AsSbI$_6$ (R3), 2D sheet, 1 layer by PBE+D3(BJ) -> calculated energy gap 2.05 eV
Ga$_2$SeS (R3m) by r2SCAN+D3(BJ) -> calculated energy gap 1.47 eV
Al$_6$As$_5$P (P31m), (10-10) facet, 12.0 Å film by SCAN -> calculated energy gap 1.91 eV
clausthalite (PbSe) by GW (G0W0@PBE) -> calculated energy gap 0.73 eV [observed: band gap 0.26 eV (NaCl type, at L)]
CdGa$_2$O$_4$ spinel by r2SCAN -> calculated energy gap 2.37 eV [observed: band gap 3.5 eV (powder, diffuse reflectance)]
AlSb (F-43m), (110) facet, 6.6 Å film by PBEsol (remark: doubtful: the gap is so narrow that the bands may be crossed or inverted) -> calculated energy gap 0.08 eV [observed: bulk AlSb (sphalerite, F-43m): band gap 1.6 eV (298 K)]
In$_2$Ga$_3$As$_4$Sb (R3m), (11-20) facet, 8.4 Å film by r2SCAN -> calculated energy gap 1.27 eV
As$_4$P$_3$Br$_3$ (Cm), 2D sheet, 2 layers by PBE+D3(BJ) -> calculated energy gap 0.65 eV